Calculated properties

Crystal	Space group	System	Functional	Remark	Result	experimental value
alpha-quartz SiO2	-	F interstitial adjacent to a C-for-Si substitution	PBE0	some electrons of C_Si–F_i(-3) may be the host's own; C_Si–F_i(-3) may not be converged; C_Si–F_i can rearrange into a lower defect	ε(2-/3-) − Ev 7.93 eV	-
spinel MnFe2O4	Fd-3m	(110) surface, ending in half a plane of Fe over O, from the bulk band edges	r2SCAN+U	-	EA 4.6 eV	-
Ba3Co(CN)3(11-20) surface	P6_3/m	N termination above Ba, CN and Ba, from the bulk band edges	HSE06	-	ionization potential (IP) 2.0 eV	-
Li2CaGeO4(001) surface	I-42m	half a layer of Li termination above 2 O, from the bulk band edges	r2SCAN	-	EA 0.3 eV	-
Ag2CdSiSe2S2	C2	Sr-for-Ag substitution, under the most favorable growth conditions for the defect	r2SCAN with HSE06 band edges	-	defect formation energy ΔHD,q (q = +1, EF = EV) 0.67 eV; defect formation energy ΔHD,q (q = 0, EF = EV) 2.36 eV	-
perovskite SrBiO3	-	vacant Bi site, Wyckoff 2d, x = 0.5, y = 0, z = 0.5, chemical potentials from the competing phases the host would decompose into	r2SCAN with HSE06 band edges	further charges may be stable	defect formation energy ΔHD,q (q = +3, EF = EV) 0.32 eV; defect formation energy ΔHD,q (q = +1, EF = EV) 1.35 eV; defect formation energy ΔHD,q (q = -1, EF = EV) 3.36 eV; defect formation energy ΔHD,q (q = -3, EF = EV) 3.88 eV	-
CaZn2P2	P-3m1	(10-12) surface, ending in half a plane of Ca over Zn, from the bulk band edges	r2SCAN	-	ionization potential (IP) 3.4 eV	CaZn2P2 (P-3m1): ionisation energy 5 eV (powder, photoelectron yield spectroscopy)
CuAu-I ordered InGaAs2	P-4m2	Sn on In's site next to Zn on Ga's site, an ordered alloy	HSE06	-	spin magnetic moment in the 0 charge state 0 μ_B	-
Ba3Sn2	P43212	C on Sn's site, in the growth that favours it most	r2SCAN with HSE06 band edges	-	defect formation energy ΔHD,q (q = +2, EF = EV) 3.50 eV; defect formation energy ΔHD,q (q = +1, EF = EV) 3.44 eV; defect formation energy ΔHD,q (q = 0, EF = EV) 3.79 eV; defect formation energy ΔHD,q (q = -1, EF = EV) 4.39 eV	-
rutile SnO2	-	Ga-for-Sn substitution adjacent to a F-for-O substitution	HSE06	-	binding energy (energy cost of separating the pair) for F_O^+ + Ga_Sn^0 -> (F_O–Ga_Sn)^+ 0.49 eV; binding energy (energy cost of separating the pair) for F_O^+ + Ga_Sn^- -> (F_O–Ga_Sn)^0 0.79 eV	-
CuAlSeS	I2_12_12_1	F-for-Se substitution, under the most favorable growth conditions for the defect	r2SCAN with HSE06 band edges	-	defect formation energy ΔHD,q (q = +1, EF = EV) 0.79 eV; defect formation energy ΔHD,q (q = 0, EF = EV) 2.83 eV; defect formation energy ΔHD,q (q = -1, EF = EV) 4.33 eV	-
BaBi3(110) surface	Pm-3m	half a layer of Bi termination above BaBi	r2SCAN+rVV10	-	electron work function 3.8 eV	-
SiGe	-	Li migration by the interstitial mechanism, ordered zinc-blende, charge +1	RPA+ on r2SCAN's orbitals	-	three-dimensional diffusion barrier 0.57 eV	-
SrSbS2F	P-1	Sn-for-Sb substitution, 2i position, fractional coordinates 0.27, 0.6, 0.63	r2SCAN+rVV10 with HSE06 band edges	-	ε(0/-) − Ev 1.17 eV; Ec − ε(0/-) 0.89 eV	-
InGaZnO4	P2/m	vacant Ga site adjacent to a Hf-for-In substitution, ordered alloy phase	HSE06	Hf_In–v_Ga can rearrange into a lower defect	ε(-/2-) − Ev 1.39 eV; Ec − ε(-/2-) 1.59 eV	-
bulk 2H-MoS2	P6_3/mmc	As diffusing interstitially, neutral charge state, unpaired electrons: 1	r2SCAN	r2SCAN's barrier changed by -0.16 eV from the smaller supercell to the larger, so it may not be converged in the cell's size; By r2SCAN's final energies the form with 3 unpaired electrons is 0.04 eV lower, but its own barrier failed a test	2D migration barrier in the (0 0 1) plane 0.08 eV	-
GdAl3	R-3m	(01-12) surface, ending in 2 Al over GdAl	r2SCAN	-	electron work function 4.1 eV	-
MnSn2(110) surface	I4/mcm	2 Sn termination above Sn	r2SCAN	-	electron work function 4.4 eV	-
ordered Ba0.25Ca0.75I2	R-3m	-	r2SCAN+rVV10	-	distance to the convex hull 43 meV/atom; cohesive energy 3.57 eV per atom; D_calc 4.07 g/cc; formation energy with SOC -1.849 eV per atom	-
La2Zr2O7	C2/m	La self-interstitial	HSE06	further charges may be stable	ε(-/2-) − Ev 5.50 eV; Ec − ε(-/2-) 0.14 eV	-
CsOH·3H2O	P21/c	interstitial Cs	HSE06	-	ε(+/0) − Ev 6.39 eV; Ec − ε(+/0) 0.12 eV	-
NH4BPO4F(110) surface	P2_13	2 H (out of 3 H) termination above half a layer of N2O2, H, H (out of 3 H) and H, from the bulk band edges	r2SCAN	-	ionization potential (IP) 7.5 eV	-
CH3CoNa3O7P2(100) surface	P2_1/m	O (out of PO) termination above 2 H, C, P (out of PO) and Na	r2SCAN+rVV10	-	mean tensile surface stress (τ11 + τ22)/2 -0.2 N/m	-
BaLaAuSeS2	Cmcm	K-for-Ba substitution	r2SCAN+rVV10 with HSE06 band edges	further charges may be stable	number of unpaired spins in charge state 0 1; number of unpaired spins in charge state -1 0.00	-
ordered Hf0.5Zr0.5Bi2	P2/m	-	r2SCAN+rVV10	-	cell volume per atom 29 A^3/atom	-
Ca6HfO8(210) surface	Fm-3m	O termination above 2 Ca (out of Ca2HfO2) and O, from the bulk band edges	HSE06	-	ionization potential (IP) 5.5 eV	-
wurtzite ZnO	-	S-for-O substitution adjacent to a Cu-for-Zn substitution	r2SCAN	Cu_Zn–S_O can rearrange into a lower defect	ε(2+/+) − Ev -1.05 eV; ε(+/0) − Ev 0.15 eV	-
La3AlO6	Cmc2_1	La self-interstitial	r2SCAN with HSE06 band edges	-	E_ZPL (hole capture, initial charge +2) 4.18 eV; lattice relaxation energy for hole capture by the +2 charge state 0.88 eV; ⟨ħω⟩ (h⁺ capture, initial q = +2) 52 meV; lower bound on the Huang–Rhys factor S for hole capture in charge state +2 16.7; classical hole capture barrier (q = +2) 3.12 eV; peak photon energy emitted if hole capture by the +2 charge state is radiative 3.30 eV	-
BaTaF7	Pa-3	Ti-for-Ta substitution	r2SCAN with HSE06 band edges	further charges may be stable	spectral width of the emission at T = 300 K (e⁻ capture, initial q = 0) 0.97 eV	-
SrSnS3(001) surface	Pnma	S termination above Sn	r2SCAN	-	γ_surf 0.4 J m⁻²	-
zinc-blende BN	-	vacant N site	r2SCAN with HSE06 band edges	further charges may be stable	E_ZPL (hole capture, initial charge -3) 4.17 eV; lattice relaxation energy for hole capture by the -3 charge state 0.55 eV; ⟨ħω⟩ (h⁺ capture, initial q = -3) 106 meV; lower bound on the Huang–Rhys factor S for hole capture in charge state -3 5.1; classical hole capture barrier (q = -3) 6.03 eV; peak photon energy emitted if hole capture by the -3 charge state is radiative 3.63 eV	-
Sr2CoSbO6	C2/m	(111) surface, ending in 2 O over O, from the bulk band edges	HSE06	-	EA 4.5 eV	-